First-principles data

With PBE, we obtain for LaScAl2O6 (Imm2) an average electron effective mass of 1.72 m0.
Calculations on a sheet of GeSSe (at the lattice parameters of SnSSe) with HSE03 (remark: doubtful) yield an IP of 7.07 eV.
With rSCAN, we obtain for HfZrN2 (P4mm) a calculated electronic band gap of 0.00 eV.
With PBEsol, we obtain for PrAu2Cd (Fm-3m) ((001)-plane biaxial strain: +2.25%, cell clamped out of plane) (remark: not the ground state) a net spin moment of 0.59 μ_B/atom.
With rev-vdW-DF2, we obtain for ZrI4 (zirconium tetraiodide) (P-43m) ((001)-plane biaxial strain: +2%, cell clamped out of plane) a strain energy of 1.541 meV atom⁻¹ and a ⟨σ∥⟩ (tension positive) of 0.260 GPa.
With PBE, we obtain for TlInP2 (R3m) (+1% biaxial strain in the (11-20) plane) (remark: without LO-TO splitting) a highest phonon wavenumber at q = 0 (without LO–TO splitting) of 291 cm^-1.
Calculations on WMoSe4 (P-6m2) with GW (G0W0@PBE) (remark: doubtful) yield a calculated direct gap Eg,dir of 1.673 eV. Experimentally, WMoSe4 (alloy, P63/mmc) has a smallest direct gap of 1.56 eV (optical absorption at room temperature).
With EAM (force field), we obtain for Co3NiCu2 (Cm) (under uniaxial strain of +2% in the [010] direction) a volume per atom of 11.4 Å3/atom.